Calculated properties

BaSrZr₂O₆ (Amm2) | r²SCAN | enthalpy of formation: -3.6 eV/atom
Pt₅Ni₃Ge₂Si₆ (Pm) | PBE | smallest first-neighbour distance of platinum: 2.398 Å | maximum distance from Pt to its first-shell neighbors: 2.959 Å
21R-carborundum, +1.6% biaxial strain in the (0001) plane | GFN1-xTB (tight binding) | direction-averaged hole mass mh (harmonic mean): 0.748 m_e; vs experiment: unstrained SiC (phase not stated): hole mass = 1 m_e
ZrHfSiO₆ (P2), at 2 GPa | optB88-vdW | computed minimum direct energy gap: 4.734 eV
HfO2 (Pca21) | r²SCAN | bulk modulus B0: 223 GPa; vs experiment: HfO2 (PbCl2 type, Pnma): bulk modulus = 340 GPa
GeSiCSn (P3m1) | vdW-DF-C09 (remark: doubtful: it includes the strain energy of another functional's geometry) | enthalpy of formation: 0.4 eV/atom
alpha-elemental tantalum | optB86b-vdW | bulk modulus B0: 204 GPa; vs experiment: bulk modulus = 196.3 GPa
ZnSnS₂ (P4mm) | LDA (remark: doubtful: it includes the strain energy of another functional's geometry) | enthalpy of formation: -0.4 eV/atom
MgHgTe₂ (Imma) | PBEsol | enthalpy of formation: -0.4 eV/atom
LuGaO₃ (C2/m), on the lattice of InGaO3 | PBEsol | computed minimum direct energy gap: 3.272 eV
Cu2GaScO4 (P-3m1) | r²SCAN | mean atomic volume: 12 A^3/atom
W2C (Pnnm) | PET-OMAD-S (machine-learned potential) | enthalpy of formation: -0.1 eV/atom; vs experiment: W2C (phase not stated): formation enthalpy = -6.3 kcal/mol (298 K, combustion calorimetry)
WZ indium monophosphide | PBEsol | computed minimum direct energy gap: 0.570 eV; vs experiment: InP (P63mc): band gap = 1.42 eV (nanostructure, 300 K, photoluminescence)
TiMo (R3̄m), at 6 GPa | PBEsol | mean atomic volume: 15 A^3/atom
wurtzite indium mononitride | PBEsol | lowest zone-center optical phonon frequency (negative if imaginary): 83.55 cm^-1
Ba3AlAs3 (Cmce), +4.5% biaxial strain in the (001) plane | PBE | computed energy band gap: 0.6 eV
KZnWNbO₆ (F4̄3m) | PBE | computed energy band gap: 0.0 eV
Ni₂AgTe₄ (Fd3̄m) | PBEsol | computed energy band gap: 0.0 eV
Li₂InSn (Fm3̄m) | AM05 | mean atomic volume: 19 A^3/atom
Ba₂BiTaO₆ (P4/mmm) | r²SCAN | length of lattice vector a: 4.289 Å | cell parameter along the c axis: 8.629 Å | mass density: 7.956 g/cm3 | mean nearest-neighbour distance: 2.255 Å | smallest first-neighbour distance of bismuth: 2.145 Å | maximum distance from Bi to its first-shell neighbors: 2.390 Å
NbWMo₂S₈ (P3m1) | GFN1-xTB (tight binding) | mean atomic volume: 17 A^3/atom
InB₃N₄ (Imm2) | rVV10 (remark: doubtful: the gap is so narrow that the bands may be crossed or inverted) | computed minimum direct energy gap: 0.126 eV
Bi₃SbTe₆ (Pm) | MACE-MPA-0+D3(BJ) (machine-learned potential) | mean atomic volume: 33 A^3/atom
MoPbS₄ (Cmmm) | r²SCAN | mass density: 5.115 g/cm3 | mean nearest-neighbour distance: 2.434 Å | length of lattice vector a: 8.433 Å | b-axis lattice constant: 8.496 Å | cell parameter along the c axis: 3.909 Å | avg. NN distance at the Pb site (6 neighbors): 2.745 Å
MoNiSi (F-43m) | PBEsol | enthalpy of formation: 0.0 eV/atom
OsCoSb₄ (P2/m), +2% biaxial strain in the (001) plane | LDA | E_strain: 13.89 meV per atom | average of the two in-plane principal stresses (tension taken as positive): 5.301 GPa
EuZnSiSe₄ (Ama2), -1% biaxial strain in the (010) plane | LDA | magnetic moment: 1.0 Bohr magnetons per atom
delta-tungsten monocarbide | LDA | mean atomic volume: 10 A^3/atom; vs experiment: volume = 10.32 Å³/atom (diffraction)
gamma′-tetranickel nitride | HSEsol | magnetic moment: 0.5 Bohr magnetons per atom
Fe2Co3Ni3 (Pmc21) | PBEsol | maximum distance from Co to its first-shell neighbors: 2.477 Å
K₂CdSe₂O₆ (R3̄m), +1% biaxial strain in the (0001) plane, other dimensions held | PBE | E_strain: 1.061 meV per atom | average of the two in-plane principal stresses (tension taken as positive): 1.236 GPa
BaGeO3 (P63/mmc) | r²SCAN (remark: doubtful: it includes the strain energy of another functional's geometry) | enthalpy of formation: -2.4 eV/atom